HSE06@PBE run on Ga2TeSe, sheet finished: calculated band gap = 1.84 eV
GGA-PBE run on In2GaP2As (Imm2) finished: calculated band gap = 0.70 eV
HSE run on Cs3Cl2Br (Immm) finished: calculated band gap = 5.78 eV
PBE+D3(BJ) run on In6Te2Se3S (Cm), -4.5% (010) biaxial strain finished: calculated band gap = 0.19 eV
r²SCAN run on CuNi3 (Pmmm) finished: calculated band gap = 0.00 eV
GGA-PBE run on SnCdTe3 (R3m), under uniaxial strain of +1.5% in the [1-100] direction finished: calculated band gap = 0.00 eV
GGA-PBE run on Zn2SSe (P3m1) finished: calculated band gap = 1.39 eV
HSE run on Al3Ga3As5Sb (P3m1) finished: calculated band gap = 0.52 eV
RPBE run on SnNbGe2 (P-4m2) finished: calculated band gap = 0.00 eV
revTPSS run on tetragonal HfO2, under uniaxial strain of +2% in the [001] direction finished: calculated band gap = 4.68 eV; vs measured: unstrained HfO2 (phase not stated): band gap = 5.5 eV (approximate)
PBE+D4 run on GaAlCu2O4 (P312) finished: calculated band gap = 1.40 eV; vs measured: CuAl0.5Ga0.5O2 (alloy, R-3m): band gap = 2.84 eV (optical absorption)
PBEsol+D3 run on Al2NP (P-4m2) finished: calculated band gap = 0.00 eV
DFT-LDA run on CrBr2 (P-1), +0.5% (001) biaxial strain (remark: doubtful: the k-points may have missed a band edge, or a crossing of bands) finished: calculated band gap = 0.20 eV
PBE0 run on Y4Sb2Te3 (P-43m) finished: calculated band gap = 1.14 eV
GGA-PBEsol run on ZrHfPb2O6 (P4mm), +2% (100) biaxial strain, out-of-plane dimension fixed finished: calculated band gap = 2.04 eV
r2SCAN+D3(BJ) run on Zr2ScKO6 (Amm2) finished: calculated band gap = 3.94 eV